Calculated properties

1. Heusler NbCo2Al (Fm-3m), -0.8% biaxial strain in the (001) plane: DFT (r2SCAN) cell volume per atom 13.0 A^3/atom
2. zirconium gallium oxide Zr2GaO (Cm, No. 8): DFT-PBEsol cell volume per atom 15.6 A^3/atom
3. rhodium aluminum iodide RhAlI6 (C2, No. 5): r²SCAN+D3(BJ) cell volume per atom 34.1 A^3/atom
4. Mg-Sc-Ru compound Mg3Sc4Ru (P4/mmm, No. 123): hybrid DFT (HSE06) cell volume per atom 21.8 A^3/atom
5. Sc-Ni-Zn compound Sc2NiZn (Amm2, No. 38): r²SCAN+rVV10 cell volume per atom 17.5 A^3/atom
6. cesium tantalum bismuth oxide Cs3Ta2BiO9 (P-3m1, No. 164): DFT (r2SCAN) cell volume per atom 14.5 A^3/atom
7. RbKZnSn (P21/m), +3.6% biaxial strain in the (001) plane: hybrid DFT (HSE06) cell volume per atom 39.5 A^3/atom
8. lutetium nitride Lu2N (R-3m, No. 166): rVV10 cell volume per atom 18.9 A^3/atom
9. lithium barium calcium arsenide Li2BaCaAs2 (P-3m1, No. 164): DFT (r2SCAN) cell volume per atom 23.6 A^3/atom
10. NaCl-type mercuric sulfide: hybrid DFT (HSE06) cell volume per atom 20.9 A^3/atom; vs measured: HgS (F-43m): volume = 25.05 Å³/atom (diffraction)
11. Ge2N2O (Cmc21, No. 36), +1% uniaxial strain parallel to [010]: PET-MAD-S 1.6 (machine-learned potential) cell volume per atom 13.9 A^3/atom; vs measured: unstrained Ge2N2O (Cmc21): volume = 13.68 Å³/atom (diffraction)
12. Cu-Pd-In compound CuPd2In (Fm-3m, No. 225): DFT-PBEsol cell volume per atom 15.0 A^3/atom
13. Ta2CN (P3m1, No. 156), -3% biaxial strain parallel to (0001): r²SCAN+rVV10 cell volume per atom 12.9 A^3/atom
14. nickel copper telluride NiCuTe (F-43m, No. 216), at 20 GPa: DFT-PBEsol cell volume per atom 14.3 A^3/atom
15. Ga4NSb2As (I-42m): hybrid DFT (HSE06) cell volume per atom 22.0 A^3/atom
16. BaB2GeO6 (R-3, No. 148), +1.5% uniaxial strain parallel to [0001]: TM cell volume per atom 11.8 A^3/atom
17. CsRbCaBrI3 (Imm2, No. 44): DFT (r2SCAN) cell volume per atom 47.1 A^3/atom
18. FeOsC8O8 (C2/m, No. 12): rVV10 cell volume per atom 14.9 A^3/atom
19. titanium oxide Ti6O (P-31m, No. 162), +1% biaxial strain parallel to (11-20): SevenNet-l3i5 (machine-learned potential) cell volume per atom 15.5 A^3/atom; vs measured: unstrained Ti6O (P-31m): volume = 15.43 Å³/atom (diffraction)
20. ceria (CeO2) (Fm-3m), +1% biaxial strain in the (111) plane: DFT-PBEsol cell volume per atom 13.2 A^3/atom; vs measured: unstrained CeO2 (Fm-3m): volume = 13.18 Å³/atom (298 K, diffraction)
21. Pt-Mg-Ga compound Pt2MgGa (P4/mmm, No. 123): hybrid DFT (HSE06) cell volume per atom 15.1 A^3/atom
22. lithium aluminum iodide (I-4, No. 82): SG4 (remark: doubtful: it relaxed to a cell whose proportions differ from the given one's by over 8%) cell volume per atom 41.9 A^3/atom
23. tin silicide Sn7Si (R3m, No. 160): DFT (LDA) cell volume per atom 31.1 A^3/atom
24. Zn2AlGa3O8 (R-3m): MACE-MPA-0 (machine-learned potential) cell volume per atom 10.6 A^3/atom